Relaxed structures from a DFT study of Mg on W's site in WSe2 (P63/mmc)

They can include metastable forms and reference structures, such as a clean host or a free molecule. Learned potentials proposed many of the starting structures, and made any amorphous part.

A periodic cell (MgSe36W17, charge -1, net moment 1 μB), relaxed in HSE06:
54
Lattice="9.9001 0 0 4.95 8.5737 0 0 0 13.1509" pbc="T T T"
Se 1.738 0.88 1.621
Se 4.955 0.939 1.604
Se 8.19 0.917 1.636
Se 9.884 3.928 1.621
Se 8.28 6.687 1.571
Se 11.536 6.686 1.598
Se 3.274 3.799 1.664
Se 6.617 3.806 1.656
Se 4.954 6.687 1.65
W 3.367 1.853 3.284
W 6.532 1.874 3.284
Mg 9.929 1.93 3.286
W 4.948 4.766 3.284
W 8.226 4.886 3.285
W 11.536 4.857 3.284
W 6.686 7.536 3.283
W 9.892 7.616 3.284
W 13.139 7.569 3.284
Se 1.738 0.879 4.946
Se 8.19 0.916 4.933
Se 3.274 3.799 4.905
Se 6.617 3.806 4.913
Se 4.955 6.688 4.918
Se 4.955 0.937 4.965
Se 9.884 3.929 4.95
Se 8.28 6.688 4.997
Se 11.536 6.686 4.97
Se 3.298 1.905 8.207
Se 6.6 1.904 8.207
Se 9.899 1.904 8.205
Se 4.948 4.762 8.208
Se 8.248 4.761 8.208
Se 11.548 4.761 8.206
Se 6.598 7.621 8.209
Se 9.9 7.623 8.212
Se 13.199 7.622 8.207
W 1.654 0.956 9.86
W 4.954 0.96 9.86
W 8.254 0.957 9.86
W 3.302 3.813 9.86
W 6.603 3.813 9.86
W 9.904 3.814 9.859
W 4.953 6.672 9.86
W 8.251 6.671 9.86
W 11.557 6.67 9.859
Se 3.297 1.904 11.514
Se 6.601 1.903 11.513
Se 9.899 1.905 11.514
Se 4.948 4.761 11.511
Se 8.249 4.761 11.511
Se 11.549 4.761 11.512
Se 6.598 7.62 11.512
Se 9.901 7.62 11.508
Se 13.199 7.621 11.512

A periodic cell (MgSe36W17, charge +2), relaxed in HSE06:
54
Lattice="9.9001 0 0 4.95 8.5737 0 0 0 13.1509" pbc="T T T"
Se 1.75 0.868 1.609
Se 4.982 0.939 1.606
Se 8.214 0.915 1.623
Se 9.87 3.939 1.618
Se 4.958 6.675 1.64
Se 8.281 6.691 1.555
Se 11.534 6.688 1.592
Se 3.257 3.782 1.671
Se 6.618 3.797 1.659
W 3.359 1.82 3.28
W 6.549 1.866 3.31
Mg 9.933 1.933 3.288
W 4.943 4.756 3.284
W 8.214 4.898 3.287
W 11.509 4.864 3.287
W 6.691 7.523 3.28
W 9.902 7.626 3.284
W 13.143 7.588 3.259
Se 1.733 0.867 4.949
Se 8.201 0.933 4.948
Se 3.251 3.791 4.895
Se 6.616 3.814 4.926
Se 4.946 6.684 4.911
Se 4.952 0.935 4.971
Se 9.88 3.955 4.96
Se 8.28 6.694 5.012
Se 11.551 6.709 4.965
Se 3.301 1.901 8.215
Se 6.599 1.898 8.214
Se 9.899 1.902 8.213
Se 4.947 4.76 8.217
Se 8.251 4.761 8.212
Se 11.546 4.759 8.211
Se 6.598 7.617 8.215
Se 9.898 7.621 8.219
Se 13.202 7.621 8.213
W 1.656 0.957 9.861
W 4.956 0.96 9.864
W 8.255 0.957 9.86
W 3.302 3.813 9.86
W 6.607 3.813 9.857
W 9.905 3.817 9.858
W 4.955 6.676 9.863
W 8.251 6.67 9.86
W 11.557 6.673 9.857
Se 3.294 1.903 11.509
Se 6.602 1.906 11.507
Se 9.897 1.906 11.506
Se 4.946 4.761 11.503
Se 8.246 4.763 11.505
Se 11.548 4.765 11.505
Se 6.599 7.622 11.507
Se 9.899 7.618 11.501
Se 13.194 7.623 11.506

A periodic cell (MgSe36W17, charge -2), relaxed in HSE06:
54
Lattice="9.9001 0 0 4.95 8.5737 0 0 0 13.1509" pbc="T T T"
Se 1.728 0.89 1.634
Se 4.932 0.949 1.623
Se 8.16 0.898 1.64
Se 3.311 3.826 1.639
Se 6.624 3.814 1.648
Se 9.887 3.898 1.635
Se 8.287 6.678 1.577
Se 11.526 6.654 1.603
Se 4.96 6.712 1.66
W 3.344 1.924 3.283
W 6.52 1.897 3.284
Mg 9.91 1.913 3.288
W 4.966 4.78 3.283
W 11.578 4.81 3.284
W 8.238 4.871 3.284
W 6.714 7.555 3.283
W 9.887 7.597 3.283
W 13.114 7.555 3.283
Se 1.73 0.888 4.933
Se 4.932 0.947 4.944
Se 8.159 0.896 4.928
Se 3.311 3.826 4.928
Se 6.624 3.814 4.92
Se 9.888 3.9 4.936
Se 4.961 6.712 4.907
Se 8.287 6.678 4.99
Se 11.527 6.654 4.963
Se 3.298 1.905 8.205
Se 6.6 1.904 8.205
Se 9.899 1.905 8.205
Se 4.949 4.764 8.207
Se 8.25 4.762 8.206
Se 11.548 4.761 8.204
Se 6.599 7.621 8.207
Se 9.9 7.624 8.21
Se 13.199 7.622 8.205
W 1.655 0.956 9.86
W 4.953 0.961 9.861
W 8.253 0.956 9.86
W 3.302 3.813 9.86
W 6.605 3.813 9.86
W 9.904 3.815 9.86
W 4.954 6.674 9.86
W 8.252 6.671 9.86
W 11.557 6.669 9.86
Se 3.297 1.904 11.517
Se 6.601 1.903 11.516
Se 9.899 1.904 11.515
Se 4.95 4.762 11.513
Se 8.25 4.761 11.514
Se 11.549 4.761 11.515
Se 6.599 7.622 11.514
Se 9.902 7.62 11.511
Se 13.199 7.622 11.515

A periodic cell (MgSe36W17, net moment 2 μB), relaxed in HSE06:
54
Lattice="9.9001 0 0 4.95 8.5737 0 0 0 13.1509" pbc="T T T"
Se 1.73 0.885 1.619
Se 4.948 0.942 1.615
Se 8.178 0.906 1.622
Se 9.883 3.921 1.623
Se 8.278 6.688 1.58
Se 11.533 6.676 1.607
Se 3.291 3.808 1.652
Se 6.627 3.803 1.655
Se 4.955 6.694 1.652
W 3.346 1.874 3.283
W 6.537 1.869 3.287
Mg 9.913 1.916 3.285
W 4.957 4.767 3.284
W 11.544 4.827 3.285
W 8.251 4.87 3.286
W 6.689 7.565 3.283
W 9.895 7.618 3.284
W 13.131 7.579 3.282
Se 1.728 0.884 4.947
Se 8.177 0.908 4.947
Se 3.291 3.807 4.916
Se 6.626 3.804 4.917
Se 9.885 3.923 4.949
Se 4.955 6.695 4.914
Se 4.945 0.941 4.955
Se 8.278 6.688 4.989
Se 11.536 6.678 4.961
Se 3.299 1.904 8.209
Se 6.599 1.904 8.208
Se 9.9 1.904 8.207
Se 4.949 4.762 8.209
Se 8.249 4.762 8.209
Se 11.549 4.761 8.207
Se 6.598 7.621 8.21
Se 9.9 7.622 8.212
Se 13.2 7.621 8.208
W 1.654 0.957 9.86
W 4.954 0.96 9.86
W 8.254 0.957 9.86
W 3.303 3.814 9.86
W 6.604 3.814 9.859
W 9.904 3.815 9.859
W 4.954 6.673 9.86
W 8.252 6.672 9.86
W 11.556 6.671 9.859
Se 3.298 1.905 11.512
Se 6.6 1.904 11.511
Se 9.899 1.905 11.512
Se 4.949 4.762 11.51
Se 8.249 4.762 11.509
Se 11.549 4.762 11.51
Se 6.599 7.621 11.511
Se 9.901 7.62 11.508
Se 13.199 7.621 11.511

A periodic cell (MgSe36W17, charge -1, net moment 3 μB), relaxed in HSE06 with forces of up to 0.12 eV/Å left:
54
Lattice="9.9001 0 0 4.95 8.5737 0 0 0 13.1509" pbc="T T T"
Se 1.722 0.894 1.608
Se 4.962 0.941 1.605
Se 8.2 0.922 1.615
Se 9.886 3.913 1.607
Se 8.271 6.685 1.599
Se 11.543 6.689 1.603
Se 3.277 3.8 1.658
Se 6.613 3.81 1.652
Se 4.954 6.679 1.652
W 3.353 1.856 3.284
W 6.543 1.877 3.285
Mg 9.919 1.924 3.285
W 4.943 4.757 3.284
W 8.248 4.843 3.284
W 11.533 4.838 3.285
W 6.664 7.578 3.284
W 9.905 7.626 3.284
W 13.147 7.584 3.284
Se 3.277 3.799 4.91
Se 6.613 3.81 4.916
Se 4.954 6.679 4.917
Se 1.722 0.893 4.96
Se 4.96 0.94 4.963
Se 8.199 0.922 4.955
Se 9.887 3.913 4.962
Se 8.271 6.684 4.97
Se 11.544 6.689 4.965
Se 3.299 1.903 8.206
Se 6.601 1.903 8.206
Se 9.9 1.905 8.206
Se 4.948 4.762 8.207
Se 8.25 4.761 8.206
Se 11.548 4.761 8.205
Se 6.598 7.621 8.207
Se 9.899 7.621 8.211
Se 13.2 7.623 8.205
W 1.655 0.956 9.86
W 4.954 0.96 9.86
W 8.254 0.957 9.859
W 3.302 3.813 9.859
W 6.604 3.813 9.859
W 9.904 3.815 9.859
W 4.953 6.672 9.86
W 8.251 6.671 9.859
W 11.557 6.671 9.859
Se 3.297 1.904 11.515
Se 6.602 1.904 11.514
Se 9.9 1.905 11.513
Se 4.949 4.761 11.512
Se 8.249 4.761 11.512
Se 11.549 4.762 11.513
Se 6.599 7.622 11.514
Se 9.9 7.62 11.509
Se 13.199 7.622 11.514

A periodic cell (MgSe36W17, charge +1, net moment 1 μB), relaxed in DD-RSH-CAM:
54
Lattice="9.9001 0 0 4.95 8.5737 0 0 0 13.1509" pbc="T T T"
Se 1.759 0.867 1.609
Se 4.984 0.945 1.607
Se 8.226 0.93 1.622
Se 6.624 3.81 1.65
Se 9.883 3.955 1.613
Se 4.964 6.675 1.639
Se 8.29 6.696 1.553
Se 11.554 6.703 1.599
Se 3.259 3.785 1.67
W 3.366 1.821 3.288
W 6.565 1.881 3.295
Mg 9.948 1.939 3.286
W 4.95 4.757 3.287
W 8.217 4.905 3.29
W 11.514 4.869 3.287
W 6.694 7.518 3.283
W 9.911 7.63 3.287
W 13.169 7.591 3.28
Se 3.257 3.789 4.905
Se 6.624 3.815 4.931
Se 4.962 6.678 4.928
Se 1.752 0.868 4.96
Se 4.977 0.943 4.971
Se 8.224 0.934 4.952
Se 9.885 3.961 4.965
Se 8.288 6.699 5.021
Se 11.559 6.708 4.971
Se 3.312 1.909 8.209
Se 6.611 1.909 8.209
Se 9.913 1.911 8.208
Se 4.959 4.767 8.211
Se 8.261 4.769 8.209
Se 11.56 4.768 8.206
Se 6.611 7.626 8.211
Se 9.912 7.63 8.213
Se 13.213 7.628 8.209
W 1.668 0.964 9.864
W 4.967 0.968 9.864
W 8.268 0.965 9.862
W 3.314 3.82 9.862
W 6.617 3.821 9.861
W 9.917 3.823 9.861
W 4.966 6.681 9.864
W 8.265 6.678 9.862
W 11.569 6.678 9.861
Se 3.309 1.911 11.519
Se 6.614 1.912 11.517
Se 9.911 1.913 11.517
Se 4.959 4.768 11.514
Se 8.26 4.769 11.514
Se 11.56 4.771 11.516
Se 6.611 7.628 11.516
Se 9.913 7.627 11.512
Se 13.209 7.629 11.516

A periodic cell (MgSe36W17), relaxed in DD-RSH-CAM:
54
Lattice="9.9001 0 0 4.95 8.5737 0 0 0 13.1509" pbc="T T T"
Se 8.293 6.697 1.548
Se 1.768 0.865 1.618
Se 4.984 0.939 1.592
Se 8.226 0.935 1.637
Se 6.621 3.811 1.65
Se 9.887 3.968 1.621
Se 4.96 6.674 1.643
Se 11.554 6.714 1.59
Se 3.246 3.781 1.678
W 3.392 1.808 3.288
W 6.551 1.884 3.287
Mg 9.956 1.943 3.287
W 4.946 4.756 3.287
W 8.198 4.915 3.289
W 11.516 4.9 3.286
W 6.693 7.498 3.285
W 9.91 7.63 3.287
W 13.168 7.578 3.288
Se 8.227 0.933 4.937
Se 3.245 3.781 4.896
Se 6.62 3.811 4.926
Se 4.961 6.674 4.929
Se 1.767 0.866 4.952
Se 4.986 0.937 4.983
Se 9.887 3.968 4.956
Se 8.291 6.699 5.027
Se 11.555 6.711 4.984
Se 3.311 1.911 8.207
Se 6.612 1.911 8.207
Se 9.912 1.912 8.206
Se 4.958 4.768 8.208
Se 8.26 4.768 8.208
Se 11.561 4.769 8.206
Se 6.609 7.627 8.21
Se 9.913 7.63 8.212
Se 13.212 7.629 8.207
W 1.667 0.964 9.863
W 4.967 0.968 9.863
W 8.268 0.965 9.863
W 3.314 3.82 9.862
W 6.615 3.821 9.863
W 9.917 3.822 9.861
W 4.965 6.678 9.862
W 8.265 6.679 9.862
W 11.57 6.678 9.862
Se 3.31 1.911 11.519
Se 6.613 1.911 11.518
Se 9.912 1.913 11.519
Se 4.958 4.767 11.517
Se 8.261 4.768 11.515
Se 11.561 4.769 11.518
Se 6.609 7.626 11.517
Se 9.914 7.627 11.513
Se 13.212 7.628 11.517

A periodic cell (MgSe36W17, charge -1, net moment 1 μB), relaxed in DD-RSH-CAM:
54
Lattice="9.9001 0 0 4.95 8.5737 0 0 0 13.1509" pbc="T T T"
Se 1.737 0.879 1.617
Se 4.955 0.94 1.601
Se 8.192 0.918 1.631
Se 6.617 3.807 1.65
Se 9.884 3.927 1.617
Se 4.955 6.688 1.644
Se 8.281 6.687 1.566
Se 11.537 6.686 1.595
Se 3.274 3.799 1.659
W 3.365 1.855 3.284
W 6.534 1.877 3.284
Mg 9.93 1.93 3.286
W 4.949 4.767 3.284
W 8.225 4.886 3.285
W 11.536 4.855 3.284
W 6.685 7.535 3.283
W 9.893 7.616 3.284
W 13.141 7.569 3.284
Se 8.192 0.917 4.938
Se 3.274 3.799 4.909
Se 6.617 3.807 4.919
Se 4.955 6.688 4.923
Se 1.737 0.879 4.95
Se 4.955 0.938 4.967
Se 9.884 3.929 4.954
Se 8.28 6.688 5.002
Se 11.537 6.685 4.973
Se 3.298 1.904 8.203
Se 6.599 1.904 8.203
Se 9.899 1.904 8.201
Se 4.947 4.762 8.204
Se 8.248 4.761 8.204
Se 11.548 4.761 8.202
Se 6.597 7.621 8.205
Se 9.899 7.623 8.208
Se 13.199 7.622 8.202
W 1.654 0.956 9.86
W 4.954 0.961 9.86
W 8.254 0.957 9.86
W 3.302 3.813 9.86
W 6.603 3.813 9.86
W 9.904 3.815 9.859
W 4.953 6.672 9.86
W 8.251 6.671 9.86
W 11.557 6.67 9.859
Se 3.297 1.904 11.518
Se 6.6 1.903 11.518
Se 9.899 1.904 11.518
Se 4.948 4.761 11.515
Se 8.248 4.76 11.515
Se 11.549 4.761 11.516
Se 6.598 7.62 11.516
Se 9.901 7.62 11.512
Se 13.199 7.621 11.517

A periodic cell (MgSe36W17, charge -2, net moment 2 μB), relaxed in DD-RSH-CAM with forces of up to 0.12 eV/Å left:
54
Lattice="9.9001 0 0 4.95 8.5737 0 0 0 13.1509" pbc="T T T"
Se 1.732 0.895 1.619
Se 4.965 0.934 1.577
Se 8.199 0.925 1.633
Se 9.893 3.922 1.616
Se 8.274 6.689 1.591
Se 11.54 6.701 1.583
Se 3.261 3.789 1.672
Se 6.612 3.809 1.652
Se 4.953 6.675 1.651
W 3.393 1.832 3.285
W 6.516 1.875 3.283
Mg 9.929 1.93 3.285
W 4.941 4.756 3.284
W 8.227 4.861 3.284
W 11.534 4.881 3.283
W 6.664 7.551 3.284
W 9.909 7.632 3.284
W 13.142 7.562 3.285
Se 1.733 0.895 4.95
Se 8.2 0.921 4.936
Se 3.26 3.791 4.896
Se 6.613 3.809 4.914
Se 4.954 6.674 4.92
Se 4.968 0.933 4.991
Se 9.892 3.921 4.954
Se 8.275 6.688 4.977
Se 11.54 6.698 4.985
Se 3.298 1.904 8.204
Se 6.601 1.903 8.203
Se 9.899 1.905 8.203
Se 4.948 4.762 8.205
Se 8.249 4.761 8.204
Se 11.547 4.761 8.202
Se 6.597 7.621 8.204
Se 9.899 7.623 8.209
Se 13.199 7.624 8.201
W 1.654 0.955 9.859
W 4.953 0.961 9.861
W 8.254 0.956 9.86
W 3.301 3.812 9.86
W 6.603 3.812 9.86
W 9.903 3.816 9.86
W 4.952 6.672 9.86
W 8.25 6.67 9.86
W 11.557 6.67 9.858
Se 3.296 1.903 11.518
Se 6.603 1.902 11.518
Se 9.9 1.904 11.516
Se 4.948 4.761 11.514
Se 8.249 4.76 11.515
Se 11.549 4.762 11.515
Se 6.598 7.621 11.516
Se 9.901 7.619 11.511
Se 13.199 7.622 11.516

A periodic cell (MgSe36W17, charge -3, net moment 1 μB), relaxed in DD-RSH-CAM:
54
Lattice="9.9001 0 0 4.95 8.5737 0 0 0 13.1509" pbc="T T T"
Se 1.718 0.902 1.625
Se 4.946 0.942 1.604
Se 8.182 0.916 1.64
Se 3.286 3.812 1.649
Se 6.601 3.817 1.644
Se 9.884 3.889 1.618
Se 8.275 6.671 1.595
Se 11.528 6.668 1.595
Se 4.952 6.699 1.663
W 3.362 1.89 3.288
W 6.513 1.898 3.287
Mg 9.917 1.924 3.292
W 4.944 4.771 3.288
W 8.221 4.839 3.286
W 11.551 4.83 3.287
W 6.692 7.568 3.289
W 9.892 7.605 3.287
W 13.109 7.561 3.29
Se 8.181 0.913 4.939
Se 3.285 3.812 4.926
Se 6.602 3.817 4.928
Se 4.953 6.697 4.917
Se 1.722 0.899 4.953
Se 4.947 0.94 4.971
Se 9.884 3.887 4.957
Se 8.275 6.67 4.979
Se 11.527 6.665 4.98
Se 3.298 1.905 8.196
Se 6.601 1.903 8.196
Se 9.9 1.906 8.196
Se 4.949 4.764 8.197
Se 8.25 4.761 8.196
Se 11.548 4.761 8.194
Se 6.598 7.62 8.196
Se 9.9 7.623 8.202
Se 13.199 7.624 8.194
W 1.656 0.955 9.856
W 4.954 0.963 9.859
W 8.253 0.956 9.857
W 3.302 3.813 9.857
W 6.604 3.813 9.857
W 9.904 3.817 9.858
W 4.953 6.674 9.857
W 8.25 6.67 9.857
W 11.559 6.669 9.857
Se 3.297 1.904 11.52
Se 6.603 1.903 11.52
Se 9.9 1.904 11.518
Se 4.949 4.762 11.517
Se 8.248 4.761 11.518
Se 11.549 4.761 11.519
Se 6.599 7.622 11.518
Se 9.901 7.62 11.513
Se 13.199 7.623 11.519

A periodic cell (MgSe36W17, charge -4), relaxed in DD-RSH-CAM with forces of up to 0.15 eV/Å left:
54
Lattice="9.9001 0 0 4.95 8.5737 0 0 0 13.1509" pbc="T T T"
Se 1.707 0.912 1.615
Se 4.961 0.937 1.565
Se 8.192 0.92 1.609
Se 6.605 3.812 1.632
Se 9.895 3.894 1.609
Se 4.955 6.669 1.639
Se 8.264 6.682 1.602
Se 11.544 6.692 1.575
Se 3.273 3.795 1.65
W 3.39 1.845 3.275
W 6.505 1.884 3.271
Mg 9.903 1.906 3.274
W 4.947 4.758 3.275
W 8.243 4.834 3.27
W 11.541 4.866 3.273
W 13.144 7.547 3.279
W 6.653 7.573 3.279
W 9.912 7.631 3.275
Se 1.713 0.908 4.939
Se 8.197 0.917 4.937
Se 3.273 3.795 4.899
Se 6.61 3.811 4.908
Se 9.895 3.882 4.934
Se 4.954 6.664 4.921
Se 8.266 6.678 4.948
Se 4.965 0.936 4.984
Se 11.542 6.688 4.977
Se 3.3 1.904 8.184
Se 6.604 1.9 8.182
Se 9.903 1.908 8.189
Se 4.952 4.763 8.179
Se 8.247 4.761 8.186
Se 11.551 4.761 8.184
Se 6.596 7.615 8.184
Se 9.902 7.622 8.191
Se 13.2 7.625 8.179
W 1.658 0.948 9.845
W 4.952 0.961 9.848
W 8.251 0.954 9.847
W 3.305 3.812 9.847
W 6.599 3.805 9.847
W 9.9 3.821 9.85
W 4.946 6.67 9.848
W 8.246 6.667 9.848
W 11.559 6.667 9.847
Se 3.299 1.905 11.511
Se 6.605 1.901 11.516
Se 9.904 1.906 11.506
Se 4.953 4.763 11.515
Se 8.243 4.762 11.509
Se 11.552 4.763 11.509
Se 6.597 7.62 11.51
Se 9.903 7.622 11.504
Se 13.2 7.626 11.511

A periodic cell (MgSe36W17, charge +2), relaxed in DD-RSH-CAM:
54
Lattice="9.9001 0 0 4.95 8.5737 0 0 0 13.1509" pbc="T T T"
Se 1.748 0.868 1.602
Se 4.983 0.941 1.606
Se 8.217 0.917 1.616
Se 9.87 3.937 1.611
Se 4.959 6.673 1.633
Se 8.281 6.69 1.552
Se 11.536 6.686 1.591
Se 3.259 3.783 1.664
Se 6.616 3.799 1.652
W 3.353 1.824 3.279
W 6.553 1.871 3.31
Mg 9.934 1.934 3.288
W 4.943 4.755 3.284
W 8.212 4.894 3.287
W 11.51 4.858 3.287
W 6.686 7.523 3.28
W 9.902 7.626 3.284
W 13.15 7.589 3.259
Se 3.252 3.792 4.903
Se 6.615 3.816 4.934
Se 4.946 6.681 4.919
Se 1.731 0.867 4.956
Se 4.952 0.937 4.972
Se 8.204 0.934 4.954
Se 9.879 3.954 4.967
Se 8.279 6.693 5.015
Se 11.553 6.709 4.966
Se 3.301 1.901 8.211
Se 6.598 1.898 8.209
Se 9.899 1.901 8.209
Se 4.946 4.76 8.213
Se 8.25 4.761 8.208
Se 11.546 4.758 8.207
Se 6.597 7.617 8.211
Se 9.897 7.621 8.215
Se 13.201 7.621 8.209
W 1.656 0.957 9.861
W 4.956 0.96 9.864
W 8.255 0.957 9.86
W 3.302 3.813 9.86
W 6.607 3.814 9.856
W 9.905 3.817 9.858
W 4.955 6.676 9.864
W 8.251 6.67 9.86
W 11.558 6.673 9.857
Se 3.294 1.903 11.514
Se 6.602 1.906 11.511
Se 9.896 1.906 11.51
Se 4.946 4.761 11.507
Se 8.246 4.762 11.509
Se 11.547 4.765 11.509
Se 6.599 7.622 11.511
Se 9.898 7.618 11.505
Se 13.194 7.623 11.511

A periodic cell (MgSe36W17, charge -2), relaxed in DD-RSH-CAM with forces of up to 0.12 eV/Å left:
54
Lattice="9.9001 0 0 4.95 8.5737 0 0 0 13.1509" pbc="T T T"
Se 1.727 0.889 1.626
Se 4.934 0.95 1.623
Se 8.162 0.897 1.631
Se 3.307 3.825 1.641
Se 6.623 3.817 1.645
Se 9.887 3.898 1.63
Se 8.287 6.678 1.579
Se 11.528 6.657 1.597
Se 4.961 6.711 1.657
W 3.341 1.919 3.283
W 6.526 1.901 3.284
Mg 9.905 1.908 3.289
W 4.965 4.782 3.284
W 11.571 4.816 3.284
W 8.245 4.865 3.283
W 6.71 7.561 3.283
W 9.892 7.597 3.282
W 13.12 7.554 3.282
Se 1.729 0.886 4.94
Se 4.934 0.947 4.942
Se 8.16 0.894 4.938
Se 3.306 3.824 4.926
Se 6.623 3.816 4.921
Se 9.888 3.9 4.941
Se 4.962 6.711 4.91
Se 8.286 6.679 4.986
Se 11.529 6.657 4.968
Se 3.298 1.905 8.204
Se 6.6 1.903 8.203
Se 9.899 1.904 8.204
Se 4.949 4.764 8.206
Se 8.25 4.762 8.204
Se 11.548 4.761 8.201
Se 6.598 7.622 8.205
Se 9.9 7.624 8.21
Se 13.198 7.622 8.203
W 1.655 0.956 9.86
W 4.953 0.963 9.861
W 8.252 0.955 9.86
W 3.301 3.813 9.86
W 6.605 3.812 9.86
W 9.904 3.816 9.86
W 4.953 6.674 9.86
W 8.251 6.67 9.86
W 11.558 6.668 9.86
Se 3.297 1.904 11.519
Se 6.601 1.902 11.518
Se 9.899 1.904 11.516
Se 4.95 4.762 11.514
Se 8.25 4.761 11.516
Se 11.549 4.761 11.517
Se 6.6 7.622 11.517
Se 9.902 7.62 11.512
Se 13.199 7.622 11.518

A periodic cell (MgSe36W17, net moment 2 μB), relaxed in DD-RSH-CAM:
54
Lattice="9.9001 0 0 4.95 8.5737 0 0 0 13.1509" pbc="T T T"
Se 1.729 0.886 1.613
Se 4.95 0.944 1.614
Se 8.181 0.908 1.615
Se 3.291 3.808 1.647
Se 6.625 3.805 1.648
Se 9.882 3.919 1.617
Se 4.955 6.692 1.645
Se 8.277 6.687 1.578
Se 11.536 6.676 1.605
W 3.342 1.875 3.283
W 6.542 1.873 3.288
Mg 9.912 1.916 3.285
W 4.956 4.767 3.284
W 11.543 4.824 3.285
W 8.25 4.865 3.286
W 6.685 7.567 3.283
W 9.896 7.619 3.284
W 13.137 7.58 3.281
Se 3.291 3.808 4.921
Se 6.624 3.806 4.923
Se 4.955 6.694 4.92
Se 1.727 0.885 4.953
Se 4.946 0.943 4.956
Se 8.179 0.909 4.954
Se 9.884 3.921 4.955
Se 8.277 6.687 4.99
Se 11.539 6.678 4.963
Se 3.299 1.904 8.205
Se 6.599 1.903 8.204
Se 9.899 1.904 8.204
Se 4.948 4.762 8.206
Se 8.249 4.762 8.204
Se 11.549 4.761 8.203
Se 6.598 7.621 8.206
Se 9.9 7.622 8.208
Se 13.199 7.621 8.204
W 1.655 0.957 9.86
W 4.954 0.96 9.86
W 8.254 0.957 9.86
W 3.303 3.814 9.86
W 6.604 3.814 9.859
W 9.904 3.815 9.859
W 4.954 6.673 9.86
W 8.252 6.672 9.86
W 11.557 6.671 9.859
Se 3.298 1.905 11.516
Se 6.6 1.904 11.515
Se 9.899 1.905 11.515
Se 4.949 4.761 11.514
Se 8.249 4.761 11.513
Se 11.548 4.762 11.514
Se 6.599 7.62 11.515
Se 9.9 7.62 11.511
Se 13.198 7.621 11.515

A periodic cell (MgSe36W17, charge -1, net moment 3 μB), relaxed in DD-RSH-CAM:
54
Lattice="9.9001 0 0 4.95 8.5737 0 0 0 13.1509" pbc="T T T"
Se 1.722 0.895 1.608
Se 4.962 0.942 1.605
Se 8.2 0.922 1.615
Se 9.886 3.913 1.607
Se 8.271 6.686 1.599
Se 11.543 6.689 1.603
Se 3.277 3.8 1.658
Se 6.613 3.81 1.652
Se 4.954 6.679 1.652
W 3.354 1.856 3.284
W 6.543 1.877 3.285
Mg 9.92 1.924 3.285
W 4.943 4.757 3.284
W 8.248 4.843 3.284
W 11.533 4.838 3.285
W 6.664 7.578 3.284
W 9.906 7.626 3.284
W 13.147 7.584 3.284
Se 3.277 3.799 4.91
Se 6.614 3.81 4.917
Se 4.954 6.679 4.917
Se 1.722 0.893 4.961
Se 4.96 0.94 4.964
Se 8.199 0.922 4.955
Se 9.887 3.913 4.963
Se 8.271 6.684 4.97
Se 11.544 6.689 4.965
Se 3.299 1.903 8.206
Se 6.6 1.903 8.205
Se 9.9 1.904 8.206
Se 4.948 4.762 8.207
Se 8.249 4.761 8.206
Se 11.548 4.761 8.205
Se 6.598 7.621 8.207
Se 9.899 7.621 8.211
Se 13.2 7.623 8.205
W 1.654 0.956 9.86
W 4.954 0.96 9.86
W 8.254 0.956 9.859
W 3.302 3.813 9.859
W 6.603 3.813 9.859
W 9.903 3.815 9.859
W 4.952 6.672 9.86
W 8.25 6.67 9.859
W 11.557 6.671 9.859
Se 3.297 1.904 11.515
Se 6.602 1.904 11.514
Se 9.899 1.905 11.513
Se 4.948 4.761 11.512
Se 8.249 4.761 11.512
Se 11.548 4.762 11.513
Se 6.599 7.621 11.514
Se 9.9 7.62 11.509
Se 13.199 7.622 11.514
